How well do first-principles methods describe Dy4Si3S12 (P21/c)?

Volume: calculated: r²SCAN 22.93 Å³/atom | measured: 22.53 Å³/atom (293 K, diffraction)